crystal, symmetry, case, observed, functional, volume [Å³ per atom]
NbFe4Au, F-43m, -, -, r2SCAN meta-GGA, 14
MoCo, P4/mmm, -2% isotropic strain within the (001) plane, -, TPSS, 12
InGa2AsSb2, P3m1, -3% isotropic strain within the (10-10) plane, -, r2SCAN meta-GGA, 28
TiCuGaAl, Pmmm, -, -, DFT-LDA, 14
B19 WIr, -, +1.6% isotropic strain within the (001) plane, unstrained WIr (Pmma): volume 14.78 Å³/atom (diffraction), HSE06 hybrid DFT, 15
L12 Pt3Sn, Pm-3m, -, volume 16.00 Å³/atom (diffraction), DFT (PBEsol), 16
CaYAgSe3, Cmcm, -, -, r2SCAN meta-GGA, 25
SrAg2PbCl6, R-3, uniaxial [1-100] strain of +0.75%, -, r2SCAN+rVV10, 28
kesterite Cu2ZnGeS4, I-4, -, -, r2SCAN meta-GGA, 19
HfMoCN, Pmn2_1, -, -, r2SCAN+D3(BJ), 11
Hg3SSe2, P3m1, at a pressure of 8 GPa, -, r2SCAN meta-GGA, 25
WTiSi, Pmmn, -, -, DFT (PBEsol), 15
Mg2SrO3, P-3m1, -, -, PET-OMAD-S (machine-learned potential), 12
Ga5N3As2, R3m, at a pressure of 2.5 GPa, -, DFT (PBEsol), 15
CsKRb3F5, Cm, -, -, r2SCAN meta-GGA, 23
Ga6P2As3Sb, P-4m2, +2% isotropic strain within the (001) plane, -, HSE06 hybrid DFT, 23
Sc2ZrMg, Pmm2, -, -, DFT (PBEsol), 23
RhCuTe4, P2/m, at a pressure of 2 GPa, -, DFT (PBEsol), 23
TiSi3C4, P-4m2, -, -, r2SCAN meta-GGA, 11
ordered Cd0.5Hg0.5O, Pmmn, -, Cd0.5Hg0.5O (C2/m): volume 15.04 Å³/atom (diffraction), BEEF-vdW, 15
La3In2, Immm, -3.6% isotropic strain within the (010) plane, -, r2SCAN meta-GGA, 31
ReAlSi, I4mm, -, -, DFT (PBEsol), 13
CsRb2P, Fm-3m, -, -, HSE12s, 37
Sr2CuO4, I4/mmm, -, -, HISS, 13
CuAg2Sn, C2/m, -, -, SOGGA, 17
In3AlN3P, Cm, -, -, DFT-LDA, 16
WAlO4, Cmmm, +1.2% isotropic strain within the (010) plane, unstrained WAlO4 (C2/m): volume 9.78 Å³/atom (diffraction), mBEEF, 10
Ga6Se5S, P3m1, -, -, PET-OMAD-S+D3(BJ) (machine-learned potential), 22
CuAgCdGeS2Te2, C2, -, -, DFT (PBEsol), 25
In5GaAs4Sb2, C222, -, -, DFT-LDA, 29
RaB2H6, R3m, -, -, PET-MAD-S 1.6 (machine-learned potential), 13
Si3As4, Fd-3m, -, -, PET-OMat-S (machine-learned potential), 20